First-principles data

We ran GGA-PBE on Fe3Co2Ni [Cmmm] and found that its lattice parameter a is 3.900 Å, its lattice parameter b is 11.71 Å, its lattice constant c is 3.018 Å, its crystal density is 8.292 g/cm3, its average nearest-neighbor distance ⟨dNN⟩ is 2.456 Å and its shortest Fe–X distance (X in the first shell) is 2.446 Å.
When monoclinic Be3Zn3S4Se2 [No. 8] (+1% [001] uniaxial strain) is calculated with GGA-PBE, the lattice parameter a is 6.454 Å, the lattice parameter b is 11.13 Å, the lattice constant c is 6.518 Å, the crystal density is 3.841 g/cm3, the average nearest-neighbor distance ⟨dNN⟩ is 2.194 Å and the shortest S–X distance (X in the first shell) is 2.099 Å.
When YSc2InN4 [R-3m] (+1% biaxial strain in the (10-10) plane) is calculated with GGA-PBEsol, the lattice parameter a is 3.273 Å, the lattice constant c is 32.03 Å, the crystal density is 5.817 g/cm3, the average nearest-neighbor distance ⟨dNN⟩ is 2.281 Å, the shortest Y–X distance (X in the first shell) is 2.376 Å and the longest Y–neighbour distance in the first coordination sphere is 2.387 Å.
We ran GGA-PBEsol on rhombohedral BiAlO3 [No. 161] and found that its lattice parameter a is 5.358 Å, its lattice constant c is 13.22 Å, its crystal density is 8.606 g/cm3 and its average nearest-neighbor distance ⟨dNN⟩ is 1.977 Å. As measured, it has a = 5.375, c = 13.391 Å (powder) and a density of 8.201 g/cm³ (perovskite, from unit-cell volume).
When InGaPAs [Pmm2] is calculated with GGA-PBE, the lattice parameter a is 4.111 Å, the lattice parameter b is 4.138 Å, the lattice constant c is 5.880 Å, the crystal density is 4.821 g/cm3, the average nearest-neighbor distance ⟨dNN⟩ is 2.486 Å and the shortest In–X distance (X in the first shell) is 2.572 Å.
We ran PBE+D3(BJ) on WMoS3Te [Imm2] (-1.5% biaxial strain in the (010) plane) and found that its lattice parameter a is 3.187 Å, its lattice parameter b is 25.82 Å, its lattice constant c is 5.475 Å, its crystal density is 7.426 g/cm3, its average nearest-neighbor distance ⟨dNN⟩ is 2.446 Å and its shortest Mo–X distance (X in the first shell) is 2.396 Å.
We ran GGA-PBEsol on Ba2ZrTiO6 [P4/mmm] (+1% uniaxial strain along [110]) and found that its lattice parameter a is 5.778 Å, its lattice constant c is 4.093 Å, its crystal density is 6.194 g/cm3, its average nearest-neighbor distance ⟨dNN⟩ is 2.181 Å, its shortest Ti–X distance (X in the first shell) is 1.968 Å and its longest Ti–neighbour distance in the first coordination sphere is 2.047 Å.
We ran r²SCAN on orthorhombic HfZrTi2Ge4Si4 [No. 21] (-1.5% [010] uniaxial strain) and found that its lattice parameter a is 8.658 Å, its lattice parameter b is 8.716 Å, its lattice constant c is 5.057 Å, its crystal density is 6.687 g/cm3, its average nearest-neighbor distance ⟨dNN⟩ is 2.605 Å and its shortest Ti–X distance (X in the first shell) is 2.628 Å.